{"compound": "CdS3Zn2", "space_group": "P3m1", "system": "-3.6% uniaxial strain along [1-100], other dimensions held", "method": "r²SCAN", "calculated energy gap [eV]": 1.9}
{"compound": "CdTe3Zn2", "space_group": "C2221", "method": "HSE06@PBE", "calculated energy gap [eV]": 1.7}
{"compound": "wolframite-type O4ScTa", "system": "+1.6% biaxial strain in the (100) plane, other dimensions held", "method": "vdW-DF-cx", "calculated energy gap [eV]": 4.0}
{"compound": "CoNi3Si8", "space_group": "Cmmm", "system": "-0.8% uniaxial strain along [010]", "method": "GGA-PBEsol", "calculated energy gap [eV]": 0.0}
{"compound": "HfSi", "space_group": "Cmmm", "method": "DFT-LDA", "calculated energy gap [eV]": 0.0}
{"compound": "MgPb4SnTe6", "space_group": "P-3m1", "method": "GGA-PBEsol", "calculated energy gap [eV]": 0.6}
{"compound": "rock-salt NSc", "system": "+2.4% uniaxial strain along [110]", "method": "GGA-PBEsol", "calculated energy gap [eV]": 0.0, "experimental value": "unstrained NSc (rock salt, Fm-3m): band gap = 1.2 eV (ARPES)"}
{"compound": "O6Sc2SnSr", "space_group": "R32", "method": "r2SCANh", "calculated energy gap [eV]": 2.5}
{"compound": "Ba2O6TiZr", "space_group": "Fm-3m", "system": "+1% biaxial strain in the (001) plane", "method": "HSE03", "calculated energy gap [eV]": 3.6, "experimental value": "unstrained Ba2O6TiZr (alloy, Pm-3m): band gap = 3.3 eV (diffuse reflectance)"}
{"compound": "InGaAl2Sb4", "space_group": "P-4m2", "system": "+1% uniaxial strain along [110]", "method": "HSE06@PBE", "calculated energy gap [eV]": 0.9}
{"compound": "Ga4TeSeS2", "system": "sheet, +1% biaxial strain in its plane", "method": "PBE0@PBE", "calculated energy gap [eV]": 2.9}
{"compound": "perovskite-type NbO3Rb", "space_group": "Amm2", "method": "PBE0@PBE", "calculated energy gap [eV]": 4.7}
{"compound": "Al3PAs2", "space_group": "P3m1", "system": "at 3 GPa", "method": "GGA-PBEsol", "calculated energy gap [eV]": 1.2}
{"compound": "H2O2Zn", "system": "sheet", "method": "PBE+D3", "calculated energy gap [eV]": 2.9}
{"compound": "HgS", "space_group": "P63mc", "system": "-2% uniaxial strain along [11-20]", "method": "GGA-PBEsol", "calculated energy gap [eV]": 0.0, "experimental value": "unstrained HgS (phase not stated): band gap = 2.0 eV (pigment vermilion)"}
{"compound": "MoN6Nb5", "space_group": "P-6m2", "method": "DFT-LDA", "calculated energy gap [eV]": 0.0}
{"compound": "rhombohedral AgBiSe2", "space_group": "R-3m", "method": "GGA-PBEsol", "remark": "doubtful: the gap is so narrow that the bands may be crossed or inverted", "calculated energy gap [eV]": 0.1, "experimental value": "AgBiSe2 (P-3m1): band gap = 0.6 eV (at an unstated temperature)"}
{"compound": "Sr2HfZrO6", "space_group": "I4/m", "method": "r²SCAN", "calculated energy gap [eV]": 4.3}
{"compound": "Y3InN4", "space_group": "Cmmm", "method": "PW91", "calculated energy gap [eV]": 0.9}
{"compound": "C2NbTa", "space_group": "P-6m2", "system": "-1.6% biaxial strain in the (0001) plane", "method": "GGA-PBE", "calculated energy gap [eV]": 0.0}
{"compound": "WMoO6", "space_group": "P4mm", "method": "GGA-PBEsol", "calculated energy gap [eV]": 0.2}
{"compound": "4H-SZn", "space_group": "P63mc", "system": "+0.8% biaxial strain in the (10-10) plane", "method": "HSE06@PBE", "calculated energy gap [eV]": 3.4, "experimental value": "unstrained SZn (4H, P63mc): band gap = 3.85 eV"}
{"compound": "CW2", "space_group": "Pbcn", "system": "+0.8% uniaxial strain along [001]", "method": "GGA-PBEsol", "calculated energy gap [eV]": 0.0, "experimental value": "unstrained CW2 (orthorhombic, Pbcn): band gap = 0 eV (metallic, no gap)"}
{"compound": "B1 AlN", "system": "-4.5% biaxial strain in the (110) plane, other dimensions held", "method": "GW (G0W0 from PBE)", "calculated energy gap [eV]": 5.6, "experimental value": "unstrained AlN (P63mc): band gap = 6.1 eV (direct)"}